Bi2 O2 Te1 in I4/mmm, (001) plane strained biaxially by +0.8%; HSE06; theoretical minimum direct band gap: 1.605 eV; elastic strain energy: 1.489 meV/atom; mean biaxial stress (tension positive): 1.472 GPa
F6 Li1 Na1 Ti1 in P312; r2SCAN; mean atomic volume: 11 Å³ per atom
Hf2 O8 Sn1 V1 in Cmm2; r2SCAN (remark: doubtful); electron effective mass m*: 5.21 mₑ
kotulskite (PdTe) in P63/mmc, +2.4% biaxial strain in the (10-10) plane; LDA; mean atomic volume: 21 Å³ per atom; vs lab value: unstrained PdTe (P63/mmc): volume = 21.17 Å³/atom (diffraction)
InGa3N4 in Pmm2; LDA; mean atomic volume: 12 Å³ per atom
Cl4 Pb1 Sn1 in P-1; PBEsol; vL (polycrystal): 2.706 km s⁻¹; isotropic aggregate VS: 1.374 km s⁻¹; Debye temperature derived from elastic moduli: 150.3 K
Sc2MoC2 in C2/c; MACE-MPA-0 (machine-learned potential); G_VRH: 84.42 GPa; aggregate Young's modulus Y (VRH): 212.6 GPa; isotropic Poisson ratio (VRH): 0.259; vL (polycrystal): 7.169 km s⁻¹; isotropic aggregate VS: 4.088 km s⁻¹; Debye temperature derived from elastic moduli: 564.0 K
Br8 Mg1 Pb2 Zn1 in C2/m, uniaxial [010] strain of -4.5%; rVV10 (remark: without LO-TO splitting); maximum zone-center phonon frequency (no LO-TO splitting): 230 cm⁻¹
At4 Cd4 Cl3 F1 in I-42m; BEEF-vdW; hole effective mass (harmonic mean over directions): 1.606 mₑ
O12 Tl6 W1 in R-3; r²SCAN+D3(BJ)-ATM (remark: doubtful: it includes the strain energy of another functional's geometry); formation energy from the elements: -1.1 eV/atom
PbSc2SnO6 in R3; MACE-MPA-0+D3(BJ) (machine-learned potential); formation energy from the elements: -2.6 eV/atom
Au1 In1 Pd2 in P4/mmm; HSE06 (remark: without LO-TO splitting); maximum zone-center phonon frequency (no LO-TO splitting): 179 cm⁻¹